Simulation summary

| compound | space group | case | functional | remark | result | observed |
|---|---|---|---|---|---|---|
| CoTe2 | Pnnm | neutral C interstitial, 24-atom cell | DFT-PBEsol | - | maximum change in position of a host atom 0.294 Å | - |
| TiSnSe4O12 | P-1 | - | B3LYP | doubtful: it includes the strain energy of another functional's geometry | ΔE$_{mix}$ vs. P21/c TiSe$_2$O$_6$ and P21/c SnSe$_2$O$_6$ 1.042 meV atom⁻¹ | - |
| NbSSe | R3m, rhombohedral | sheet, 4 layers | PBE+D3(BJ) | doubtful | workfunction 5.85 eV | - |
| AlGa$_3$As$_4$ | Amm2, orthorhombic | Ge substitutional on Al, 1 in 4 | DFT-r2SCAN | doubtful: it includes the strain energy of another functional's geometry | substitution energy 2.02 eV | - |
| Cs2TiCl4Br2 | Imm2 | - | DFT-PBEsol | - | a 7.314 Å; lattice parameter b 10.42 Å; lattice parameter c 7.279 Å; volumetric mass density 3.685 g/cm3; mean nearest-neighbor separation 2.667 Å; minimum interatomic distance 2.327 Å | - |
| Ru$_4$Mo | P-6m2, hexagonal | - | DFT-PBEsol | - | a 2.710 Å; lattice parameter c 21.56 Å | - |
| ZnSnO3 | C2/m | - | HSE06@PBE | - | theoretical lowest direct bandgap 2.374 eV | ZnSnO3 (R-3): optical gap = 3.7 eV (at an unstated temperature, by optical absorption) |
| SnZrHf$_2$O$_8$ | Pmmm, orthorhombic | - | DFT-PBEsol | - | enthalpy of formation -3.13 eV atom⁻¹ | - |